Simulation summary

Nb2RuCo3 [R-3m, No. 166] / SCAN / D(E) averaged from about 0.2 eV below to about 0.2 eV above EF: 1.419 states/eV per atom
WPt5 [P4/mmm, No. 123], under an applied pressure of 4 GPa / EAM (force field) / mean atomic volume: 15 Å³/atom
MoWO6 [P4mm], -0.8% uniaxial strain along [110] / r2SCAN meta-GGA / mean atomic volume: 14 Å³/atom
FeIr3 [Pm-3m], +1.6% uniaxial strain along [001] / DFT-LDA / D(E) averaged from about 0.4 eV below to about 0.4 eV above EF: 1.113 states/eV per atom / largest single-site spin moment (m_max): 2.170 μ_B
Al4BAs5 [I-4m2] / r2SCANh / calculated energy band gap: 1.7 eV
Fe2Rh5Pt [I4/mmm] / DFT (PBEsol) / magnetic moment per atom: 0.9 μB per atom
Ir3Te4 [R-3m], -1.6% biaxial strain in the (11-20) plane / r2SCAN meta-GGA / D(E) averaged from about 0.2 eV below to about 0.2 eV above EF: 0.829 states/eV per atom / energy difference ΔE with respect to the unstrained lattice: 3.226 meV/atom / average in-plane stress (σxx + σyy)/2 (tensile > 0): -1.547 GPa
Fr2PdF5 [P4/mmm, No. 123] / PET-MAD-S 1.6 (machine-learned potential) / elastic constant C44: 16.51 GPa / VRH Poisson's ratio: 0.283 / longitudinal wave velocity of the polycrystalline aggregate: 2.911 km/s / S-wave velocity of the polycrystalline material: 1.602 km/s / elastic-constant Debye temperature TD: 189.8 K
C4H4Br2 [P-1, No. 2] / evGW0@r2SCAN / calculated energy band gap: 5.5 eV
L12 TiIr3 [Pm-3m, No. 221], under an applied pressure of 2 GPa / DFT (PBEsol) / mean atomic volume: 14 Å³/atom; vs experiment: TiIr3 (Pm-3m) at ambient pressure: volume = 14.21 Å³/atom (diffraction)
MgZn5Se2Te4 [P3m1, No. 156], constrained to the MgCd5Se2Te4 lattice / HSEsol / calculated energy band gap: 1.2 eV
Ba3RhC3N3 [P63/m, No. 176], ε = +1.6% along [11-20], all other strain components zero / r2SCAN meta-GGA / electron effective mass m*: 0.73 m0
CdLa2MnO6 [R-3, No. 148] / mBEEF / largest single-site spin moment (m_max): 2.800 μ_B
CsGeH [P21/m, No. 11] / HSE06 hybrid DFT / calculated energy band gap: 0.9 eV
Cs4CrS4 [I-42m] / DFT (PBEsol) / magnetic moment per atom: 0.2 μB per atom
Sr3NiAs2O9 [P-3m1, No. 164] / r2SCAN meta-GGA / calculated energy band gap: 0.0 eV
Ba4Zr3O10 [I4/mmm] / DFT (PBEsol) (remark: doubtful) / hole eff. mass (directional harmonic avg.): 1.440 m0
Zr2Co3Ni [R-3m, No. 166], biaxially strained by +1.5% in the (10-10) plane, cell otherwise fixed / HSE06 hybrid DFT / D(E) averaged from about 0.2 eV below to about 0.2 eV above EF: 0.840 states/eV per atom / energy difference ΔE with respect to the unstrained lattice: 7.917 meV/atom / average in-plane stress (σxx + σyy)/2 (tensile > 0): 6.041 GPa
CeSi (cerium monosilicide) [Pnma, No. 62], uniaxially strained by -1.6% along [010] / DFT (PBEsol) / maximum first-shell bond length around cerium: 3.178 Å / mean transverse normal strain: 0.435 %
BaZrTi2O7 [C2] / DFT (PBEsol) / heat of formation: -3.2 eV atom⁻¹
CSe2 [P42/mnm], at 2 GPa / TASK (remark: doubtful) / hole eff. mass (directional harmonic avg.): 0.643 m0
SrNb2Se6 [P-31m, No. 162] / HSE06+BSE / median of the energy distribution of optical transitions: 2.003 eV
TeAsI [C2, No. 5] / LAK / hole eff. mass (directional harmonic avg.): 0.581 m0
Sr2Cu2SnGe3 [Amm2, No. 38] / PET-OMAD-S (machine-learned potential) / lowest zone-centre optic mode frequency (negative when imaginary): 43.24 cm-1